First-principles data

According to LDA, Sc2TaNbO8 (space group P2) (under +4.5% shear between [010] and [100]) has a mean electron mass of 2.01 m_e.
According to PBE, HfZr2Nb2N5 (space group I4mm) has a density of states within about 0.2 eV of the Fermi level of 0.342 states/eV per atom.
According to PBE, ScLiF4 (space group R-3m) has a volume of 12 Å³/atom.
According to PBEsol, NbV3O8 (space group Cmmm) has a lattice constant a of 6.492 Å, a lattice constant b of 6.525 Å, a lattice constant c of 5.769 Å, a density of 5.079 g/cm³, a mean distance to the nearest neighbour of 1.932 Å and a shortest distance from V to its first shell of neighbours of 1.899 Å.
At the PBEsol level, silicon(IV) oxide (space group I4/mmm) (P = 12 GPa) shows a volume of 16 Å³/atom. Experiment gives SiO2 (P3221) at ambient pressure a volume of 12.56 Å³/atom (diffraction).
At the PBE+D3(BJ) level, boehmite (HAlO2) (space group Cmc21) (ε_biax = +1.6% in the (010) plane, all other strains zero) shows a mean distance to the nearest neighbour of 1.462 Å, a shortest distance from O to its first shell of neighbours of 1.009 Å and a longest distance from O to its first shell of neighbours of 1.965 Å.
At the r2SCAN level, cubic perovskite barium metatitanate ([110] axis strained uniaxially by -3.6%) shows a density of 6.196 g/cm³, a mean distance to the nearest neighbour of 2.129 Å, a shortest distance from Ba to its first shell of neighbours of 2.723 Å, a longest distance from Ba to its first shell of neighbours of 2.840 Å and a mean transverse strain of 0.874 %. When unstrained BaTiO3 (cubic, Pm-3m) is measured, the density is 6.02 g/cm³.
At the r2SCAN level, Ti2CrN3 (space group P-3m1) shows a density of states within about 0.2 eV of the Fermi level of 0.376 states/eV per atom, a spin polarisation near the Fermi level of 3.94 % and a largest spin moment on one atom of 2.671 μB.
At the PET-OMAD-S+D3(BJ) (machine-learned potential) level, WMoS2Se2 (space group Pm) (+2% biaxial strain in the (001) plane) shows a volume of 18 Å³/atom.
According to PBEsol, Ruddlesden-Popper Sr2MoO4 (+2.4% [110] uniaxial strain, lateral dimensions fixed) has a mean distance to the nearest neighbour of 2.127 Å, a shortest distance from Mo to its first shell of neighbours of 1.961 Å and a longest distance from Mo to its first shell of neighbours of 2.092 Å.
According to PBE0, ScYO3 (space group R3c) (-2.25% uniaxial strain along [0001]) has a calculated band gap of 6.7 eV. In experiments on ScYO3 (phase not stated), the band gap is 5.8 eV (film, co-sputtered on Ge).
At the r2SCAN level, SnCr3O7 (space group P21/m) shows a net moment of 0.7 μB/atom.
According to PBE, LaYCr2O6 (space group R3) ([0001] axis strained uniaxially by +1%) has a largest spin moment on one atom of 2.627 μB, an energy relative to the unstrained cell of 0.046 meV/atom and a uniaxial stress, positive in tension of -0.312 GPa.
According to PBE, NiB (space group Cmcm) has a density of states within about 0.2 eV of the Fermi level of 0.299 states/eV per atom, a mean Fermi velocity of 4.555 10⁵ m/s, a Drude plasma energy (mean over directions) of 4.777 eV and a resistivity times mean free path, ρλ (mean over directions) of 11.30 10⁻¹⁶ Ω m².
According to LAK, Ag5InSbO6 (space group P312) has a density of states within about 0.4 eV of the Fermi level of 0.137 states/eV per atom.
According to TPSS, C2Ge3Si7 (space group Cm) (remark: doubtful: it includes the strain energy of another functional's geometry) has an energy of formation of 0.5 eV/atom.